DFT results

crystal & space group & system & theory & remark & result & measured \\
\hline
ZrSnS2Se2 & Cm & -3% biaxial strain in the (010) plane & r²SCANh & - & calculated smallest direct gap 0.627 eV & - \\
Sn₂RbKO₃ & R-3m & - & LDA & - & calculated smallest direct gap 1.002 eV & - \\
ordered SnNBr₀.₅I₀.₅ & Pmm2 & - & B1WC & - & calculated smallest direct gap 1.714 eV & - \\
C₉H₅N & P-1 & at a pressure of 3 GPa & HSE06+D3(BJ) & doubtful: the cell isn't fully relaxed & calculated smallest direct gap 3.858 eV; hole mass (harmonic mean over directions) 2.603 m_e & - \\
GaLiCl₄ & I-4 & at a pressure of 1 GPa & TASK & - & calculated smallest direct gap 6.652 eV & - \\
GaAl₃BP₅ & Cm & +1% strain applied along the [001] axis & r²SCAN+rVV10 & - & calculated smallest direct gap 1.345 eV & - \\
ordered Zn₀.₅Hg₀.₅S₀.₅Se₀.₅ & P3m1 & biaxially strained by -4.5% in the (10-10) plane & evGW0@r²SCAN & - & calculated smallest direct gap 1.149 eV & - \\
C10H10Cl2HgN6O2 & P-1 & at 3 GPa & r²SCAN+D3(BJ) & - & calculated smallest direct gap 2.227 eV & - \\
Sn₄MgTe₅ & I4/m & - & PBEsol+SOC & doubtful: the gap is so narrow that the bands may be crossed or inverted & calculated smallest direct gap 0.441 eV & - \\
Ge₂Bi₂S₅ & P-3m1 & biaxially strained by +1.2% in the (0001) plane & r²SCANh & - & calculated smallest direct gap 1.147 eV; median energy of the optical transitions 3.313 eV & - \\
AsCl₅ & C2/m & - & HSE06+D3 & - & calculated smallest direct gap 2.316 eV & - \\
ZrS₂O₆ & P-3m1 & - & rev-vdW-DF2 & - & calculated smallest direct gap 3.863 eV & - \\
Si₃C₄ & C2/m & - & r²SCAN0 & - & calculated smallest direct gap 3.342 eV & - \\
Nb₂BaO₆ & Pmma & +2.4% biaxial strain parallel to (001), zero out-of-plane strain & B3LYP & - & calculated smallest direct gap 4.019 eV & unstrained Nb2BaO6 (C2221): band gap = 3.84 eV (powder, diffuse reflectance) \\
In₂Zn₂S₂Se₃ & P-3m1 & - & HSE06+D3(BJ) & - & calculated smallest direct gap 1.345 eV; hole mass (harmonic mean over directions) 0.567 m_e & - \\
cubic AlLaO₃ & Pm-3m & biaxially strained by +2% in the (001) plane & LDA (VWN) & - & calculated smallest direct gap 3.260 eV & unstrained AlLaO3 (R-3c): band gap = 5.6 eV (single crystal, optical measurement) \\
SnTiMg₄O₈ & P-1 & biaxially strained by -0.5% in the (001) plane & r2SCAN & - & calculated smallest direct gap 3.155 eV & - \\
InF & Fm-3m & - & HSE06 & - & calculated smallest direct gap 1.567 eV & - \\
Sc₂SeTe₂ & R3m & - & rev-vdW-DF2 & - & calculated smallest direct gap 0.939 eV & - \\
RbCuF6 & R-3 & on the lattice of RbAuF6 & evGW0@r²SCAN & - & calculated smallest direct gap 5.222 eV & - \\
Sn₃As₄ & P-43m & at a pressure of 2 GPa & PBEsol & - & calculated smallest direct gap 0.647 eV & - \\
CsRb2I3Br6 & C2/m & - & CAM-B3LYP & - & calculated smallest direct gap 5.855 eV & - \\
TaOBr₃ & Aem2 & - & r²SCAN+D3(BJ) & - & calculated smallest direct gap 2.716 eV & - \\
ordered Ge₀.₈Sn₀.₂Se₀.₄Te₀.₆ & R3m & - & HSE06 & - & calculated smallest direct gap 0.834 eV & - \\
ordered Cd₀.₆Hg₀.₄S₀.₈Se₀.₂ & I-4m2 & - & LDA & - & calculated smallest direct gap 0.266 eV & - \\
AuBaSeF & P4/nmm & - & HSE06 & - & calculated smallest direct gap 1.446 eV; hole mass (harmonic mean over directions) 0.600 m_e & - \\
β-InSe & - & - & PBEsol+D3 & - & calculated smallest direct gap 0.351 eV & band gap = 1.27 eV (300 K, optical absorption) \\
ordered CdS₀.₂₅Te₀.₇₅ & P-43m & - & HSE06 & - & calculated smallest direct gap 1.410 eV; hole mass (harmonic mean over directions) 0.246 m_e & - \\
AlGa₂PAs₂ & Imm2 & biaxially strained by -2% in the (010) plane & HSE06@PBE & - & calculated smallest direct gap 1.950 eV & - \\
PbBa₂SrTe₄ & P2/m & - & HSE12s & - & calculated smallest direct gap 2.490 eV & - \\
SnAsS₃ & R-3 & fixed SnPS₃ cell & HSE06 & - & calculated smallest direct gap 1.482 eV & - \\
C28H14Cl2N4 & P-1 & - & HSE06+D3(BJ) & - & calculated smallest direct gap 0.330 eV & - \\